formula; symmetry; theory; result; measured
diboron trioxide-I; -; DFT-r2SCAN; volume 9 Å³/atom; volume 9.05 Å³/atom (diffraction)
Sn(PF6)2; Pa-3; HSE06+D3; "calculated least direct gap 7.30 eV; density 3.43 g/cm³; energy above competing phases 26 meV/atom"; -
tetragonal SrCu₉Ge₄; I4/mcm, No. 140; DFT-r2SCAN; phonon-limited resistivity at 300 K along the best direction in r2SCAN 18.31 μΩ cm; -
rhombohedral Na₄BeN₂; R3̄m, No. 166; DFT-r2SCAN; formation energy -0.3 eV/atom; -